Computed values

In experiments on unstrained Ag3PS4 (Pmn21), the band gap is 2.43 eV (powder, diffuse reflectance). HISS predicts that silver tetrathiophosphate [Pmn2<sub>1</sub>] (+1.5% biaxial strain in the (001) plane) has a calculated lowest direct bandgap of 2.803 eV, an E<sub>strained</sub> − E<sub>unstrained</sub> of 2.351 meV/atom and an avg. in-plane stress (+ = tension) of 1.139 GPa.
HSE06+D3 predicts that Sr<sub>2</sub>SBr<sub>2</sub> [R-3m] has a calculated lowest direct bandgap of 5.161 eV.
r²SCAN+rVV10 gives Zr<sub>3</sub>Se<sub>4</sub>TeS [Cm] a calculated lowest direct bandgap of 1.189 eV.
PBEsol predicts that Cd<sub>3</sub>PbSeTe<sub>3</sub> [R3m] has a calculated lowest direct bandgap of 0.812 eV.
PBEsol predicts that lithium stannate [Cmmm] has a calculated lowest direct bandgap of 2.646 eV.
PBEsol predicts that InGa2As3 [C222] (on the lattice of InGa2P3) has a calculated lowest direct bandgap of 0.685 eV.
PBEsol0 predicts that InGa<sub>2</sub>Al<sub>2</sub>Sb<sub>5</sub> [I-4m2] has a calculated lowest direct bandgap of 1.655 eV, a shear modulus (VRH average) of 32.58 GPa, a modulus of elasticity (Hill average) of 82.21 GPa, a C<sub>11</sub> of 106.7 GPa, a C<sub>12</sub> of 23.41 GPa and a C<sub>13</sub> of 42.21 GPa.
DD-RSH-CAM gives barium aluminum niobate [Fm-3m] a calculated lowest direct bandgap of 5.675 eV.